Simulation summary

VHfCN (space group I-4m2) / PBEsol / C33 570.0 GPa / C44 153.4 GPa / ν_VRH 0.220 / longitudinal wave speed cL in a polycrystal 7.191 km/s / transverse acoustic velocity vT in polycrystalline form 4.310 km/s / θD from the mean sound velocity 650.1 K
CsRbCaF4 (space group I4mm, #107) / PBEsol / C33 66.25 GPa / C44 10.49 GPa / ν_VRH 0.305 / longitudinal wave speed cL in a polycrystal 3.908 km/s / transverse acoustic velocity vT in polycrystalline form 2.068 km/s / θD from the mean sound velocity 252.7 K
ZnCo3Al2 (space group P4/mmm, #123) / PBEsol / C33 294.9 GPa / C44 150.4 GPa / isotropically averaged Drude plasma energy 3.865 eV / ab-plane unscreened plasma frequency 4.115 eV / intraband plasma frequency ωp (E ∥ c) 3.309 eV / direction-averaged resistivity scaling figure of merit (ρ0λ) 15.36 10⁻¹⁶ Ω m²
ZrNiGe (space group P4/nmm, #129) / PBEsol / C33 293.5 GPa / C44 80.21 GPa / isotropically averaged Drude plasma energy 2.769 eV / ab-plane unscreened plasma frequency 3.058 eV / intraband plasma frequency ωp (E ∥ c) 2.074 eV / direction-averaged resistivity scaling figure of merit (ρ0λ) 18.55 10⁻¹⁶ Ω m²
Co2AgSi2 (space group P4/mbm, #127) / PBEsol / C33 416.1 GPa / C44 64.57 GPa / ν_VRH 0.314 / longitudinal wave speed cL in a polycrystal 6.391 km/s / transverse acoustic velocity vT in polycrystalline form 3.328 km/s / θD from the mean sound velocity 486.4 K
KLiS (space group P-6m2, #187) / WC / C33 49.01 GPa / C44 14.47 GPa / ν_VRH 0.228 / longitudinal wave speed cL in a polycrystal 5.316 km/s / transverse acoustic velocity vT in polycrystalline form 3.157 km/s / θD from the mean sound velocity 367.4 K
Nb4AuZnC2 (space group P-6m2) / PBEsol / C33 285.5 GPa / C44 86.82 GPa / ν_VRH 0.292 / longitudinal wave speed cL in a polycrystal 5.765 km/s / transverse acoustic velocity vT in polycrystalline form 3.126 km/s / θD from the mean sound velocity 426.5 K
MgBeZn2O4 (space group I-42m, #121) / PBE0 / C33 190.9 GPa / C44 99.61 GPa / ν_VRH 0.321 / longitudinal wave speed cL in a polycrystal 7.285 km/s / transverse acoustic velocity vT in polycrystalline form 3.744 km/s / θD from the mean sound velocity 572.4 K
MgRh2B2 (space group I4/mmm, #139) / PBEsol / C33 273.5 GPa / C44 84.99 GPa / isotropically averaged Drude plasma energy 3.501 eV / ab-plane unscreened plasma frequency 3.728 eV / intraband plasma frequency ωp (E ∥ c) 2.997 eV / direction-averaged resistivity scaling figure of merit (ρ0λ) 26.12 10⁻¹⁶ Ω m²
CaZn2In (space group P4/mmm) / GAM / C33 52.79 GPa / C44 44.54 GPa / ν_VRH 0.209 / longitudinal wave speed cL in a polycrystal 3.799 km/s / transverse acoustic velocity vT in polycrystalline form 2.304 km/s / θD from the mean sound velocity 267.2 K
Hf2SiO (space group P63/mmc, #194) / PBEsol / C33 279.5 GPa / C44 114.3 GPa / ν_VRH 0.288 / longitudinal wave speed cL in a polycrystal 5.034 km/s / transverse acoustic velocity vT in polycrystalline form 2.746 km/s / θD from the mean sound velocity 375.8 K
YPt5Al2 (space group I4/mmm, #139) / r2SCAN / C33 259.0 GPa / C44 86.46 GPa / ν_VRH 0.328 / longitudinal wave speed cL in a polycrystal 4.427 km/s / transverse acoustic velocity vT in polycrystalline form 2.239 km/s / θD from the mean sound velocity 297.8 K
NbV2Pd3 (space group P4/mmm, #123) / PBEsol / C33 358.6 GPa / C44 130.9 GPa / isotropically averaged Drude plasma energy 5.683 eV / ab-plane unscreened plasma frequency 5.823 eV / intraband plasma frequency ωp (E ∥ c) 5.394 eV / direction-averaged resistivity scaling figure of merit (ρ0λ) 7.196 10⁻¹⁶ Ω m²
Ta2CoAl3 (space group R-3m, #166) / PBEsol / C33 352.6 GPa / C44 122.8 GPa / isotropically averaged Drude plasma energy 3.565 eV / ab-plane unscreened plasma frequency 3.510 eV / direction-averaged resistivity scaling figure of merit (ρ0λ) 12.80 10⁻¹⁶ Ω m² / basal-plane ρλ 13.38 10⁻¹⁶ Ω m²
Ru2Ni3Ag (space group P4/mmm, #123) / r2SCAN / C33 270.0 GPa / C44 116.5 GPa / ν_VRH 0.307 / longitudinal wave speed cL in a polycrystal 5.669 km/s / transverse acoustic velocity vT in polycrystalline form 2.994 km/s / θD from the mean sound velocity 428.2 K
Mg2GeSiN4 (space group I-4, #82) / GAM / C33 191.4 GPa / C44 156.5 GPa / ν_VRH 0.238 / longitudinal wave speed cL in a polycrystal 8.716 km/s / transverse acoustic velocity vT in polycrystalline form 5.109 km/s / θD from the mean sound velocity 750.2 K
ZrAuAl (space group P63/mmc, #194) / HSEsol / C33 177.2 GPa / C44 91.59 GPa / ν_VRH 0.262 / longitudinal wave speed cL in a polycrystal 5.122 km/s / transverse acoustic velocity vT in polycrystalline form 2.908 km/s / θD from the mean sound velocity 367.4 K
BaCa2As2 (space group P-3m1) / PBEsol / C33 49.54 GPa / C44 30.34 GPa / ν_VRH 0.267 / longitudinal wave speed cL in a polycrystal 4.193 km/s / transverse acoustic velocity vT in polycrystalline form 2.366 km/s / θD from the mean sound velocity 247.0 K
MgHgZnSe3 (space group P3m1) / PBEsol / C33 87.27 GPa / C44 14.72 GPa / ν_VRH 0.354 / longitudinal wave speed cL in a polycrystal 3.657 km/s / transverse acoustic velocity vT in polycrystalline form 1.739 km/s / θD from the mean sound velocity 197.3 K
Ti6GaAs2 (space group P-62m) / HSE06 / C33 182.0 GPa / C44 94.56 GPa / ν_VRH 0.266 / longitudinal wave speed cL in a polycrystal 6.587 km/s / transverse acoustic velocity vT in polycrystalline form 3.721 km/s / θD from the mean sound velocity 489.4 K
AuRhO2 (space group R-3m, #166) / optB88-vdW / C33 345.5 GPa / C44 28.05 GPa / ν_VRH 0.375 / longitudinal wave speed cL in a polycrystal 4.777 km/s / transverse acoustic velocity vT in polycrystalline form 2.137 km/s / θD from the mean sound velocity 304.4 K
In3BP4 (space group P-4m2, #115) / PBEsol / C33 132.6 GPa / C44 46.14 GPa / ν_VRH 0.299 / empirically predicted hardness HV 5.559 GPa / longitudinal wave speed cL in a polycrystal 5.251 km/s / transverse acoustic velocity vT in polycrystalline form 2.812 km/s
Ta4Mo (space group R-3m, #166) / HSE06 / C33 357.7 GPa / C44 84.45 GPa / ν_VRH 0.339 / longitudinal wave speed cL in a polycrystal 4.553 km/s / transverse acoustic velocity vT in polycrystalline form 2.250 km/s / θD from the mean sound velocity 289.8 K
MgO (space group P42/mnm) / PBEsol / C33 208.2 GPa / C44 44.57 GPa / ν_VRH 0.353; vs observed: MgO (Fm-3m): Poisson's ratio = 0.18 (295 K, Voigt-Reuss-Hill average of measured elastic constants)